Q: What does Tersoff (force field) give for GaAs (biaxially strained by -2.4% in the (001) plane)?
A: The softest optical mode frequency at q = 0 (negative if unstable) is 359.4 cm-1.

Task: estimate the DFT-LDA result for Sn2SSe (space group R-3m) (biaxially strained by -1% in the (10-10) plane).
Answer: softest optical mode frequency at q = 0 (negative if unstable) -30.11 cm-1

Task: estimate the PET-OMAD-S (machine-learned potential) result for NiPt2Ru (space group P4/mmm) (under uniaxial strain of -1.2% in the [110] direction).
Answer: softest optical mode frequency at q = 0 (negative if unstable) 107.8 cm-1

Task: estimate the DFT-LDA result for Al3Ga2As5 (space group R3m).
Answer: softest optical mode frequency at q = 0 (negative if unstable) 47.37 cm-1

Q: What does PET-OMat-S (machine-learned potential) give for Co2IrTa (space group P4/mmm)?
A: The softest optical mode frequency at q = 0 (negative if unstable) is 121.6 cm-1.

Task: estimate the AM05 result for Ga4Zn (space group P4/nbm).
Answer: softest optical mode frequency at q = 0 (negative if unstable) 40.05 cm-1

Q: What does DFT-LDA give for InSe (space group I4/mcm)?
A: The softest optical mode frequency at q = 0 (negative if unstable) is -72.31 cm-1.

Task: estimate the DFT (PBEsol) result for AlYO3 (space group R-3c) (+1.12% [0001]/[1-100] shear strain).
Answer: softest optical mode frequency at q = 0 (negative if unstable) -33.58 cm-1, mean clamped-ion dielectric constant 4.278 and n_avg (long-wavelength limit, mean over directions) 2.068
In experiments on unstrained AlYO3 (Pnma), the refractive index is 1.938 (at 589 nm). In experiments on unstrained AlYO3 (orthorhombic distorted perovskite (Pbnm), Pnma), the electronic permittivity is 3.625 (single crystal, along b, 300 K, spectroscopic ellipsometry).

Q: What does PET-OMat-S (machine-learned potential) give for Zr3MoSi4 (space group Pm)?
A: The softest optical mode frequency at q = 0 (negative if unstable) is 139.0 cm-1.

Task: estimate the SevenNet-l3i5 (machine-learned potential) result for ZrFe2PbO6 (space group R3).
Answer: softest optical mode frequency at q = 0 (negative if unstable) 82.83 cm-1

Task: estimate the DFT (PBE) result for LiAg2Al (space group P4/mmm).
Answer: softest optical mode frequency at q = 0 (negative if unstable) 82.11 cm-1

Task: estimate the PET-MAD-S 1.6 (machine-learned potential) result for Ca2SrF6 (space group P-3m1).
Answer: softest optical mode frequency at q = 0 (negative if unstable) 94.44 cm-1

Task: estimate the DFT (PBE) result for AlLiTe2 (space group I-42d) (constrained to the LiGaTe2 lattice).
Answer: softest optical mode frequency at q = 0 (negative if unstable) 50.59 cm-1

Task: estimate the SevenNet-0 (machine-learned potential) result for cubic CdF2.
Answer: softest optical mode frequency at q = 0 (negative if unstable) 184.9 cm-1

Task: estimate the PBE+D3(BJ) result for ReSSe (space group P-3m1).
Answer: softest optical mode frequency at q = 0 (negative if unstable) 24.37 cm-1

Task: estimate the DFT-LDA result for SnTiSe4 (space group P-3m1).
Answer: softest optical mode frequency at q = 0 (negative if unstable) 26.31 cm-1